DFT results

crystal  symmetry  system  functional  volume [Å^3/atom]  measured
S9Sb8Te3  P-1  -  HSE06+D3  25  -
CaF (calcium monofluoride)  P4/nmm  -  r2SCAN+rVV10  21  -
Hf2MnSi2  C2/m  -  DFT (r2SCAN)  16  -
C4Zr5  R-3m  -  DFT (r2SCAN)  15  -
ScMgMo  P4/nmm  -  DFT (r2SCAN)  20  -
Bi2Ga4S9  P21/m  spin polarisation off  r2SCAN+rVV10  21  -
TiNiSi-type CoGeMn  -  -  DFT (r2SCAN)  13  -
LiS4Ti2  C2/m  -  DFT (r2SCAN)  18  -
Ba3O12Ta4  Im-3m  -  r2SCAN+rVV10  14  -
Bi15O40ScZr8  P1  -  r2SCANh  13  -
O32V7Y8Zr  I-4  -  B3LYP  12  -
Ge2Ni6Sc3  Im-3m  -  r2SCAN+rVV10  14  -
SrB2O4 (strontium metaborate)  Pbcn  -  DFT (r2SCAN)  12  volume 12.26 Å³/atom (293 K, diffraction)
Cu2S2Tl  I4/mmm  -  DFT (r2SCAN)  19  volume 19.09 Å³/atom (diffraction)
Ge2K2O6Zn  C2221  -  DFT (r2SCAN)  15  -
Ba3Ir2O9  R-3c  -  DFT (r2SCAN)  15  -
InNb4Ti  Cmmm  -  DFT (r2SCAN)  18  -
NiO2Rb2  I4/mmm  -  r2SCAN+U+rVV10  22  volume 22.82 Å³/atom (diffraction)
GeHf2O8Zr  I-42m  -  DFT (r2SCAN)  11  -
As2K2Pt  Cmcm  -  r2SCANh  28  -
Ba3O6Sc2  I4/mmm  -  r2SCAN+rVV10  17  -
AuBi2O4Pr  P4/mmm  -  r2SCAN+rVV10  17  -
Bi2La5Si2  Cmce  -  r2SCAN+rVV10  31  -
K2Mo3Se18  P21  -  DFT (r2SCAN)  28  -